HgGeS (P3m1) by r2SCAN+rVV10 and r2SCAN -> energy harvesting figure of merit in the optimum orientation 2.6 GPa
Cu3TeS3Cl (R3m) by DFT-r2SCAN -> calculated smallest direct band-gap energy E_g,dir 1.08 eV, calculated band gap in the presence of spin-orbit coupling 0.88 eV
Ca4Ta6O19 (I23) by DFT-r2SCAN -> largest electro-optic tensor element r_ij 2.95 pm/V, largest product of the cubed refractive index and the Pockels coefficient 24.4 pm/V, highest n³r normalized by the relative permittivity in the field direction 0.66 pm/V, refractive index n 2.023
Ba3YPd2O9 (P63/mmc) by DFT-r2SCAN (remark: may be too low, without LO-TO splitting) -> max. phonon frequency 762 1/cm
LiGaCl3 (Pnma) by DFT-r2SCAN -> average Li vibrational frequency ω_av 193 1/cm, average Ga vibrational frequency ω_av 182 1/cm, average Cl vibrational frequency ω_av 162 1/cm
Y3BiO6 (Cmc21) by DFT-r2SCAN (remark: has imaginary modes) -> high-frequency dielectric constant ε_∞ 4.76, refractive index n 2.18, Δn 0.130, reflectance in the transparent region below the gap 0.138, α_e 19.2 Å³ per formula unit, highest LO frequency of the IR-active modes 609 1/cm
BiPdTeO6 (P-31c) by r2SCAN and HSE06 -> highest LO frequency of the IR-active modes 658 1/cm
NH4Al(CO3)(OH)2 (Pnma) by r2SCAN+rVV10 and r2SCAN -> Fröhlich α (electrons) 2.51, polaron binding energy for electrons 210 meV, conduction-band polaron mass 1.0 m_0, α_h 7.21, average ħω_LO 82 meV
gadolinium hafnate (Gd2Hf2O7) (Fd-3m) by DFT-r2SCAN (remark: without LO-TO splitting) -> maximum zone-center phonon frequency (no LO-TO splitting) 790 1/cm; vs measured: highest zone-centre phonon 767 cm⁻¹ (powder, Raman)
zincblende magnesium selenide, temperature: 300 K by r2SCAN+rVV10 -> lattice thermal conductivity 25 W/mK, isotopically pure lattice thermal conductivity 28 W/mK, κ_ph with boundary scattering for 100 nm grains 12 W/mK, lattice heat diffusivity 17 mm²/s, isochoric heat capacity Cv 1.46 MJ/(m³ K), heat-capacity-weighted anharmonic phonon linewidth as a percentage of frequency 0.69
CuAlGeSe4 (I-4) by DFT-r2SCAN -> C11 68.2 GPa, C12 31.9 GPa, C13 34.3 GPa, C33 70.7 GPa, C44 37.1 GPa, C66 39.5 GPa
SrCu2O3 (Cmmm) by DFT-r2SCAN -> pressure derivative of the highest mode frequency 4.0 cm-1/GPa, mode Grüneisen parameter of the highest-frequency phonon 0.60, lowest mode Grüneisen parameter γ_i, excluding modes below 50 cm-1 -0.5, incompressibility 90 GPa
Sb2OSeS (C2/m), conduction electrons by HSE06 + SOC -> Seebeck coefficient at 900 K and a carrier concentration of 1e+18 cm⁻³ -619 μV K⁻¹, Seebeck coefficient at 900 K and a carrier concentration of 1e+19 cm⁻³ -421 μV K⁻¹, Seebeck coefficient at 900 K and a carrier concentration of 1e+20 cm⁻³ -227 μV K⁻¹, Seebeck coefficient at 900 K and a carrier concentration of 1e+21 cm⁻³ -58 μV K⁻¹
NaSnP (P63mc), temperature: 600 K by r2SCAN+rVV10 -> median mean free path (MFP) of heat-conducting phonons 11 nm, median v_g (heat carriers) 2.0 km s⁻¹, median lifetime of heat-carrying phonons 5.3 ps
C14H24Ag2F4O4S4 (P-1), holes in the valence band by r2SCAN + SOC -> Seebeck coefficient at 600 K and a carrier concentration of 1e+18 cm⁻³ 711 μV K⁻¹, Seebeck coefficient at 600 K and a carrier concentration of 1e+19 cm⁻³ 513 μV K⁻¹, Seebeck coefficient at 600 K and a carrier concentration of 1e+20 cm⁻³ 314 μV K⁻¹, Seebeck coefficient at 600 K and a carrier concentration of 1e+21 cm⁻³ 115 μV K⁻¹
CuInHfSeS2 (Cmcm) by DFT-HSE06 -> high-frequency dielectric constant ε_∞ 9.24, refractive index n 3.04, Δn 0.195, reflectance in the transparent region below the gap 0.255, α_e 23.3 Å³ per formula unit